Compound, Space group, System, Functional, Remark, Result, measured
(1 1 0) tetragonal AuCu4 surface, I4/m, 16.5 Å film, HSE06, -, average DOS within approximately ±0.2 eV of the Fermi level 0.231 states/eV per atom, -
orthorhombic TiV13Co2, Imma, middle pair, r2SCAN, "doubtful: the cells may differ in a second way, such as a distortion that only some of them made, so their differences needn't come from the stated change", energy change ΔE on forming the pair from isolated defects -0.100 eV, -
(0 0 1) tetragonal VW2 surface, I4/mmm, 4.6 Å film, r2SCAN, -, WF 3.68 eV, -
orthorhombic diantimony triselenide, Pnma, "ultrathin sheet, 2 layers", HSE06@PBE, -, VBM depth below vacuum 5.31 eV, "Sb2Se3 (orthorhombic, Pbnm setting, Pnma): ionisation energy 5.13 eV ((100) face, XPS valence band edge and secondary electron cut-off)"